According to MS1, an atomically thin sheet of molybdenum ditelluride in P63mc (3 monolayers) (remark: doubtful) has an electron affinity (EA) of 3.9 eV. Experimentally, MoTe2 (P63/mmc) has an electron affinity of 4.14 eV (film, 5.6 nm, UPS valence edge combined with the Tauc gap). At the DFT (r2SCAN) level, Bi substituting for S (site 1 of 6) in MgCd2S3 in P3m1 (1 in 18) shows an a of 4.147 angstrom, a cell parameter along the c axis of 20.29 angstrom, an average distance from the dopant site to its 4 nearest neighbors of 2.854 angstrom and a volume change per atom of 2.619 %. At the DFT (r2SCAN) level, a (11-20)-oriented film of Pd-Ni compound PdNi (around 8 Å in thickness) shows a net spin moment of 0.6 μB/atom. At the SevenNet-l3i5 (machine-learned potential) level, a neutral H interstitial in LuPb2SbO6 in C2/m (30-atom cell, from the pure elements) (remark: doubtful: the cell's symmetry or starting geometry may have kept it from a lower structure) shows an E_form of 2.2 eV. According to DFT (PBEsol), the (110) surface of Fe-Co-Pd compound Fe4Co3Pd in I41/amd (10.2 Å thick) has a γ_surf of 2.3 J/m². At the r²SCAN+SOC level, a Lu dopant on a Sc site (Lu(Sc)) in Sc-Ti compound ScTi3 in P63/mmc (1 out of 6) shows a substitutional energy of 0.2 eV. At the hybrid DFT (HSE06) level, LiZnBO3 in P-1 shows a calculated largest gap near EF of 5.545 eV and a calculated energy of the lowest unoccupied state relative to the highest occupied state of 5.545 eV. According to DFT (PBEsol), a Fe dopant on a Mo site (Fe(Mo)) (site 2 of 2) in zinc molybdenum oxide (Zn3Mo2O9) in P21/m (1 out of 4) has a calculated largest gap near EF of 0.871 eV and a calculated energy of the lowest unoccupied state relative to the highest occupied state of 0.871 eV.